Within r2SCAN meta-GGA, LaCoIr [Imma, orthorhombic] (at 20 GPa) is found to have a calculated E_gap of 0.00 eV.
Cs2RbFeF6 [I4/m, tetragonal] (spins alternating (001) planes) was studied in HSE06 hybrid DFT, where its total magnetic moment per atom equals 0.00 μB/atom.
Mn5Pt [P-62m, hexagonal] was studied in AM05+SOC, where its density of states within about 0.2 eV of the Fermi energy equals 1.262 states/eV per atom.
Within r²SCAN-L, Sn2Pb3Se3Te2 [R-3m, rhombohedral] (remark: doubtful: it includes the strain energy of another functional's geometry) is found to have a heat of formation of -0.49 eV/atom.
Within DFT (PBEsol), B4P3As [P3m1, trigonal] (+3.6% shear strain between [11-20] and [1-100]) is found to have an E_strain of 7.977 meV atom⁻¹ and a tangential stress of 5.888 GPa.
In2Al4As3P3 [P3m1, trigonal] was studied in r2SCAN meta-GGA, where its heat of formation equals -0.56 eV/atom.
Within r2SCAN meta-GGA, YCuS2 [C2/m] (remark: doubtful) is found to have a conduction-band effective mass of 0.86 m0.
Within LAK, La6C2BiSb [Fm-3m, cubic] (remark: doubtful: it includes the strain energy of another functional's geometry) is found to have a heat of formation of -0.62 eV/atom.
SnGeTe2 [P4/mmm, tetragonal] was studied in rVV10, where its mean atomic volume equals 31.4 A^3/atom.
Within r²SCAN+D3(BJ), CI3F3Si [C2/m, monoclinic] is found to have a mean atomic volume of 29.3 A^3/atom.
PbCd2ZnSe4 [Cm, monoclinic] (+1.6% biaxial strain in the (010) plane) was studied in HSE06 hybrid DFT, where its a equals 15.74 Å, its lattice parameter b equals 4.228 Å, its cell length c equals 8.282 Å, its density ρ equals 5.690 g/cm³, its mean distance to the closest neighbouring atom equals 2.606 Å and its minimum first-shell distance around Se equals 2.480 Å.
Cu6Sn [R-3m, rhombohedral] was studied in HSE06 hybrid DFT (remark: doubtful: it includes the strain energy of another functional's geometry), where its heat of formation equals 0.01 eV/atom.
Within PET-OMat-S (machine-learned potential), Ni3Fe [P63/mmc, hexagonal] is found to have a B_0 of 177 GPa.
Experiment gives C18H4Cl4N4S4 (P-1) a volume of 13.47 Å³/atom (93 K, diffraction). C18H4Cl4N4S4 [P-1, triclinic] was studied in HSE06+D3, where its mean atomic volume equals 14.3 A^3/atom.
Cu3InS6 [Cmmm, orthorhombic] was studied in PBEsol+DMFT, where its largest persistent d-electron local moment in the paramagnet equals 0.008 Bohr magnetons, its maximum equal-time d-shell moment equals 0.320 Bohr magnetons and its quasi-particle mass in units of the bare band mass equals 1.001.
Within HSE06 hybrid DFT, KNa2YCl6 [R3, rhombohedral] (+1.5% biaxial strain in the (0001) plane) is found to have an out-of-plane strain normal to (0001) of -1.366 %.